compound  symmetry  system  method  theoretical VBM–CBM gap [eV]  experimental value
Ag1 As1 Pb1  P4<sub>2</sub>/mmc  -  HSE06  0.0  -
Mo<sub>2</sub>N (dimolybdenum nitride)  R-3m  -  r2SCAN+D3(BJ)  0.0  Mo2N (phase not stated): band gap = 0 eV (a metal, no gap)
TaSbO5  I4mm  -  HSE06  3.7  -
RbSnBr<sub>3</sub> (rubidium tin bromide)  Pm-3m  ε<sub>biax</sub> = -0.5% in the (111) plane  PBE0  2.1  -
ordered ZnGe<sub>0.5</sub>Si<sub>0.5</sub>N<sub>2</sub>  Pc  -  HSE06@PBE  4.1  -
Cu1 Nb1 O3  R-3c  -  PBEsol  0.3  Cu1 Nb1 O3 (C2/m): band gap = 2.0 eV (approximate value)
Rb4 S4 V1  P-43m  ε<sub>biax</sub> = +2% in the (110) plane, all other strains zero  PBE  0.0  -
Ge1 O8 Ti3  Cm  -  HSEsol  4.0  -
Co1 Ir1 Ni1 Si6  Imm2  -  MS2  0.0  -
BaSnO3  Pm-3m  at 8 GPa  rSCAN  2.2  BaSnO3 (perovskite, Pm-3m) at ambient pressure: band gap = 3.0 eV (approximate)
Ag4 In6 K1  P-6m2  -  LDA  0.0  -
Al1 B1 Ga2 N4  Pmm2  -  HSE06@PBE  3.4  -
ST12 germanium  -  -  HSE06  1.0  -
1T-SnSSe  -  -  PBE0@PBE  2.1  SnSSe (alloy, P-3m1): band gap = 1.59 eV (nanostructure, diffuse reflectance)
zinc blende ZnS  F-43m  ε<sub>biax</sub> = +0.8% in the (001) plane  PBEsol0  3.7  unstrained ZnS (sphalerite, F-43m): band gap = 3.6 eV (at Γ)
ZrSnSe4  -  sheet, +6% biaxial strain in its plane  PBE  0.0  -